First-principles data

PBEsol gives pyrite-type SiAs2 an atomic volume of 18.2 Å³ per atom. In experiments on it, the volume is 18.21 Å³/atom (diffraction).
PBEsol gives GaZn2SrGe (space group Fmm2, #42) (remark: doubtful: it relaxed to a cell whose proportions differ from the given one's by over 8%) a near-Fermi-level density of states (DOS, window half-width ≈ 0.4 eV) of 0.234 states/eV per atom.
PBEsol gives Ti2Mg2SrO7 (space group Imm2, #44) (-3% [100] uniaxial strain) a wavenumber of the lowest-lying optical phonon at the Brillouin zone centre (negative if imaginary) of 102.6 cm⁻¹, an average electronic part of the relative permittivity of 4.922 and a directionally averaged long-wavelength refractive index of 2.219.
r2SCAN+SOC predicts that Lu2Ba3O7 (space group I4/mmm, #139) (6 GPa) has a near-Fermi-level density of states (DOS, window half-width ≈ 0.4 eV) of 0.721 states/eV per atom.
PBEsol predicts that BeNa2GeSe3S (space group P1, #1) (-1.5% equibiaxial strain in (001)) (remark: without LO-TO splitting) has a top zone-centre optical mode of 552 cm⁻¹.
r2SCAN gives La2YInN (space group P4/mmm) an atomic volume of 25.6 Å³ per atom.
MACE-MPA-0 (machine-learned potential) gives V3HfCN2 (space group Imm2, #44) a Hill shear modulus of 89.11 GPa, an isotropic Young's modulus in the Voigt–Reuss–Hill (VRH) scheme of 234.4 GPa, a Poisson's ratio (Voigt–Reuss–Hill average) of 0.315, a speed of sound (longitudinal, polycrystalline) of 6.365 km/s, a transverse elastic wave velocity in the polycrystal of 3.306 km/s and a Θ_D (elastic) of 498.3 K.
DD-r2SCANH gives Sc2ZnSnO6 (space group R3) (+2% uniaxial strain along [0001]) a calculated bandgap of 5.80 eV.
PET-OMAD-S (machine-learned potential) predicts that FeB-type TiSi (space group Pnma, #62) has a wavenumber of the lowest-lying optical phonon at the Brillouin zone centre (negative if imaginary) of 170.8 cm⁻¹.
SevenNet-l3i5 (machine-learned potential) gives Pb2RuBaO6 (space group R-3, #148) a Hill shear modulus of 19.52 GPa, an isotropic Young's modulus in the Voigt–Reuss–Hill (VRH) scheme of 53.79 GPa, a second-order elastic constant C11 of 105.5 GPa, a second-order elastic constant C12 of 78.53 GPa, a second-order elastic constant C13 of 46.72 GPa and a second-order elastic constant C33 of 109.4 GPa.
WC predicts that RhMnSrAs2 (space group F222, #22) has a near-Fermi-level density of states (DOS, window half-width ≈ 0.4 eV) of 0.584 states/eV per atom and a highest spin magnetic moment among all atomic sites of 2.176 Bohr magnetons.
r2SCAN predicts that LiSr2AgO4 (space group P4/mmm) has an atomic volume of 13.8 Å³ per atom.
r2SCAN+SOC gives SnPd5 (space group R32, #155) a formation energy from the elements of -0.34 eV atom⁻¹.
r2SCAN gives PtNiMo2Ti8 (space group I4/mmm, #139) an atomic volume of 15.7 Å³ per atom.
BEEF-vdW gives AlB2P2Sb (space group P3m1, #156) a harmonic average of the effective mass of holes over crystal directions of 0.286 m_e, a Hill shear modulus of 74.83 GPa, an isotropic Young's modulus in the Voigt–Reuss–Hill (VRH) scheme of 179.7 GPa, a second-order elastic constant C11 of 199.2 GPa and a second-order elastic constant C12 of 46.90 GPa.
PBEsol gives Ta4GeSi7 (space group Pmm2) a formation energy from the elements of -0.47 eV atom⁻¹.